First-principles data

Zn2SeTe in P3m1, at 2 GPa; Stillinger-Weber (force field); volume per atom 25.0 Å^3/atom
ScFe3Mn3Sn6 in P6mm, #183; GGA-PBE; formation energy from the elements -0.10 eV/atom
ilmenite-type ZnSiO3 in R-3, #148; GGA-PBEsol; mass density 5.189 g cm⁻³; ⟨d_NN⟩ 1.823 Å; lattice parameter a 4.775 Å; unit-cell parameter c 13.76 Å; minimum nearest-neighbour distance for Zn 1.976 Å; vs measured: density = 5.253 g/cm³ (ilmenite, X-ray density, powder X-ray diffraction), a = 4.746, c = 13.757 Å (ilmenite)
CaCo2C2O7 in R32, #155; PBE+U; magnetic moment per atom 0.00 μB per atom
ordered W0.5Mo0.5O3 in P4/mmm, #123, at 10 gigapascals; GGA-PBEsol; lattice parameter a 3.744 Å; unit-cell parameter c 7.487 Å; mass density 5.947 g cm⁻³; ⟨d_NN⟩ 1.870 Å; shortest Mo nearest-neighbour distance 1.866 Å; d_max from Mo to its first coordination shell 1.872 Å
TaVO5 in P2_1/m, #11, (010) plane strained biaxially by -3%; GGA-PBEsol; volume per atom 12.3 Å^3/atom; vs measured: unstrained TaVO5 (Pnma): volume = 16.19 Å³/atom (diffraction)
La5YO9 in R3; GGA-PBEsol (remark: doubtful); m_h* (harmonic average over directions) 1.066 m₀
In3P2As in P3m1, #156, (0001) plane strained biaxially by +1%; DFT-LDA; energy difference ΔE with respect to the unstrained lattice 1.972 meV atom⁻¹; average in-plane normal stress (+ tensile, − compressive) 1.381 GPa
Ta2HfNbCo6Ga2 in P3m1, #156; GGA-PBE; lattice parameter a 4.939 Å; unit-cell parameter c 7.708 Å; mass density 11.49 g cm⁻³; ⟨d_NN⟩ 2.518 Å
TaNbP2 in Imm2, +2.25% uniaxial strain along [010]; GGA-PBE; d_max from P to its first coordination shell 2.557 Å; avg. transverse strain ε_T -0.717 %
Li2CrMnO4 in C2/c, #15; PBE+U; lattice parameter a 8.188 Å; b-axis length 8.289 Å; unit-cell parameter c 5.965 Å; lattice angle β of the conventional cell 132.4 °
Ti2CN in P4/mmm, #123; GGA-PBEsol (remark: without LO-TO splitting); highest Γ-point phonon frequency 614 cm⁻¹